Q: What does PBE+D3(BJ) give for the (110) surface of 3C-SiC [F-43m] (4.6 Å film, hydrogen-capped)?
A: The electron affinity is 2.52 eV.

Task: estimate the GGA-PBEsol result for Ti2CN [R-3m].
Answer: density of states within about 0.4 eV of the Fermi level 0.320 states/eV per atom

Task: estimate the GGA-PBE result for a 2D form of AlIn4GaSe6.
Answer: mean distance to the nearest neighbour 2.558 Å, height between the outermost atoms 5.171 Å, lattice constant a 6.923 Å, mean distance from In to its 4 nearest neighbours 2.706 Å and mean distance from Al to its 4 nearest neighbours 2.491 Å

Task: estimate the HSE06@PBE result for InGaSSe [R3m].
Answer: calculated band gap 1.36 eV

Task: estimate the r²SCAN result for the (100) facet of WTaO4 [P-421m] (9.9 Å film) (remark: doubtful: it includes the strain energy of another functional's geometry).
Answer: surface energy 1.32 J/m²

Measurements on TiNiSi (Pnma) find a volume of 13.19 Å³/atom (diffraction).
Q: What does MACE-MPA-0+D3(BJ) (machine-learned potential) give for half-Heusler TiNiSi?
A: The volume is 13.9 Å³ per atom.

Q: What does GGA-PBE give for a Bi-for-Te substitution in MnTe2 [Pa-3] (6.25% Bi)?
A: The density of states within about 0.4 eV of the Fermi level is 0.702 states/eV per atom, the spin polarisation near the Fermi level is -17.65 %, the net spin moment of the cell is 26.46 μB and the largest spin moment on one atom is 3.616 μB.

Task: estimate the MS2 result for the (100) facet of NaTaO3 [Cmcm] (14.4 Å film) (remark: doubtful: it includes the strain energy of another functional's geometry).
Answer: surface energy 0.33 J/m²

Task: estimate the PW91 result for a 2D form of ZrSnS4 [P2/m] (1 layer).
Answer: electron affinity 6.43 eV

Task: estimate the PBE+D3 result for a 2D form of ordered In0.75Ga0.25Se [Pm] (1 layer) (remark: doubtful: it includes the strain energy of another functional's geometry).
Answer: formation energy -0.47 eV per atom

Task: estimate the LDA result for Sc2InAl3N6 [P31m].
Answer: hole mass (harmonic mean over directions) 3.485 m_e

Task: estimate the GGA-PBE result for a 2D form of 2H-WSSe [P63mc] (3 layers) (remark: doubtful).
Answer: electron affinity 3.28 eV

Q: What does r²SCAN+rVV10 give for Mg2SiGeAs4 [I-4]?
A: The mean electron effective mass is 0.52 electron masses.

Task: estimate the SevenNet-0 (machine-learned potential) result for CaAl2SnO6 [R-3].
Answer: shear modulus (Hill average) 59.05 GPa, Young's modulus (Hill average) 151.1 GPa, elastic constant C11 278.8 GPa, elastic constant C12 97.68 GPa, elastic constant C13 43.97 GPa and elastic constant C33 157.0 GPa

Q: What does PET-OMat-S (machine-learned potential) give for Sn2GeSi9 [Cm]?
A: The bulk modulus is 72 GPa.

Q: What does GGA-PBE give for In3AlGa2N6 [P31m]?
A: The Vickers hardness (empirical estimate) is 10.76 GPa, the longitudinal speed of sound in a polycrystal is 6.285 km/s, the transverse speed of sound in a polycrystal is 3.442 km/s and the elastic Debye temperature is 477.7 K.

Task: estimate the GGA-PBEsol result for EuAg4Au [Cmmm].
Answer: net magnetic moment 1.18 μB per atom

When Ga0.25Al0.75N (alloy, wurtzite, P63mc) is measured, the band gap is 5.25 eV (film, 300 K, deep-UV photoluminescence).
Q: What does LDA give for a neutral Al vacancy defect (site 3 of 3) in ordered Ga0.25Al0.75N [P3m1] (32-atom cell)?
A: The calculated widest gap near the Fermi level is 2.914 eV and the calculated gap between filled and empty levels is 0.000 eV.

Q: What does GGA-PBE give for a Cd-for-Ga substitution in GaFeO3 [R32] (1 in 8) (remark: not the ground state)?
A: The net spin moment of the cell is 31 μB and the largest spin moment on one atom is 3.919 μB.

Q: What does SevenNet-0 (machine-learned potential) give for ordered Mg0.25Zn0.75O [Pm-3m]?
A: The energy of mixing from MgO and ZnO in the Fm-3m structure is -10.16 meV/atom.

Task: estimate the LDA result for the (100) surface of SiGe [C2/m] (12.8 Å film, hydrogen-capped).
Answer: calculated smallest direct gap 0.809 eV

Task: estimate the GGA-PBEsol result for the (110) surface of Ta [Im-3m] (4.6 Å film).
Answer: mean distance to the nearest neighbour 2.695 Å, distance between the film's outermost nuclei 2.137 Å and shortest distance between two atoms 2.695 Å

Task: estimate the GGA-PBE result for the (100) facet of ScSnSe2I [I-4m2] (6.8 Å film).
Answer: ionization potential 5.32 eV

Q: What does PW91 give for SrPb2MgNb2O9 [P-3m1] (remark: doubtful: it includes the strain energy of another functional's geometry)?
A: The energy of mixing from Sr3MgNb2O9 and Pb3MgNb2O9 in the P-3m1 structure is -2.380 meV/atom.